{"formula": "monoclinic Si1 Te3 Y1", "sg": "P2₁/c", "xc": "r²SCAN", "V/N [A^3/atom]": 30.9}
{"formula": "trigonal Ca1 I6 Th2", "sg": "P3̄m1", "xc": "r2SCAN+rVV10", "V/N [A^3/atom]": 37.7}
{"formula": "monoclinic Li2 S3 Zr1", "sg": "C2/m", "xc": "r²SCAN", "V/N [A^3/atom]": 18.1}
{"formula": "monoclinic cesium tetrafluoroarsenate(III)", "sg": "P2₁", "experiment": "volume 21.10 Å³/atom (diffraction)", "xc": "GGA-PBE", "V/N [A^3/atom]": 22.8}
{"formula": "monoclinic Ag2 Li4 Sn1", "sg": "C2/m", "xc": "r2SCAN+rVV10", "V/N [A^3/atom]": 16.9}
{"formula": "LiCr3O8", "sg": "C2/m", "xc": "r²SCAN", "V/N [A^3/atom]": 11.7}
{"formula": "orthorhombic B2 Pr1 Rh2", "sg": "Fddd", "case": "spin-paired calculation", "xc": "GGA-PBE", "V/N [A^3/atom]": 15.0}
{"formula": "cubic Bi1 Li1 Rh2", "sg": "Fm3̄m", "xc": "r²SCAN", "V/N [A^3/atom]": 15.6}
{"formula": "monoclinic Li1 Na1 O6 Os2", "sg": "Pc", "xc": "r²SCAN", "V/N [A^3/atom]": 10.4}
{"formula": "orthorhombic As2 Ba1 Cu5 Fe1", "sg": "Pmm2", "xc": "r2SCAN+rVV10", "V/N [A^3/atom]": 17.0}
{"formula": "Ni2P", "sg": "Fm-3m", "experiment": "Ni2P (P-62m): volume 11.17 Å³/atom (diffraction)", "xc": "GGA-PBE", "V/N [A^3/atom]": 12.1}
{"formula": "trigonal Br6 K1 V1 W1", "sg": "P312", "xc": "r2SCAN+U", "V/N [A^3/atom]": 32.8}
{"formula": "alpha-KHF2", "sg": "I4/mcm", "experiment": "volume 13.68 Å³/atom (diffraction)", "xc": "r²SCAN", "V/N [A^3/atom]": 13.2}
{"formula": "Ca2Zn2P2Te", "sg": "R-3m", "xc": "r2SCAN+rVV10", "V/N [A^3/atom]": 22.2}
{"formula": "orthorhombic O13 U5", "sg": "Pmmm", "xc": "r2SCAN+U", "V/N [A^3/atom]": 17.9}
{"formula": "monoclinic Ir1 Na2 O6 Ru1", "sg": "P2₁/c", "xc": "r2SCAN+rVV10", "V/N [A^3/atom]": 10.5}
{"formula": "monoclinic F12 Fe2 Li3 Mn1", "sg": "P2₁/c", "xc": "r2SCAN+U", "V/N [A^3/atom]": 10.9}
{"formula": "orthorhombic B6 Lu1 Ta3", "sg": "Amm2", "xc": "GGA-PBE", "V/N [A^3/atom]": 10.5}
{"formula": "hexagonal Dy3 Ni1 Pd2 Sn3", "sg": "P6̄2m", "xc": "GGA-PBE", "V/N [A^3/atom]": 21.3}
{"formula": "monoclinic F6 Na1 Sc1 Sn1", "sg": "C2/c", "xc": "r²SCAN", "V/N [A^3/atom]": 15.6}
{"formula": "rhombohedral Al1 Au1 Hf1", "sg": "R3m", "xc": "r²SCAN", "V/N [A^3/atom]": 18.9}
{"formula": "orthorhombic Bi3 Na3 Tl4", "sg": "Cmmm", "xc": "r²SCAN", "V/N [A^3/atom]": 29.6}
{"formula": "monoclinic Ag1 Ba1 Er1 S3", "sg": "C2/m", "experiment": "volume 24.02 Å³/atom (diffraction)", "xc": "r²SCAN", "V/N [A^3/atom]": 24.4}
{"formula": "monoclinic Co3 Li4 O10 P2", "sg": "C2", "xc": "r2SCAN+U", "V/N [A^3/atom]": 11.0}
{"formula": "cubic Ag1 Cs1", "sg": "Pm3̄m", "xc": "r²SCAN", "V/N [A^3/atom]": 43.6}
{"formula": "CsCuThTe3", "sg": "Pnma", "case": "no spin", "xc": "r2SCAN+rVV10", "V/N [A^3/atom]": 34.5}
{"formula": "monoclinic As1 Ba1 Cs1 P6", "sg": "P2₁/m", "xc": "GGA-PBEsol", "V/N [A^3/atom]": 30.8}
{"formula": "chalcopyrite silver gallium telluride", "experiment": "volume 29.51 Å³/atom (diffraction)", "xc": "HSEsol", "V/N [A^3/atom]": 29.7}
{"formula": "Heusler Ru2TaGa", "sg": "Fm-3m", "xc": "r²SCAN", "V/N [A^3/atom]": 14.5}
{"formula": "Ba3Ge2O7", "sg": "C2", "xc": "r²SCAN", "V/N [A^3/atom]": 16.9}
{"formula": "tetragonal Al2 As4 Mg1 Si1", "sg": "I4̄", "xc": "r²SCAN", "V/N [A^3/atom]": 23.1}
{"formula": "tetragonal B2 O7 Si1 Sr2", "sg": "P4̄2₁m", "xc": "HSE", "V/N [A^3/atom]": 11.1}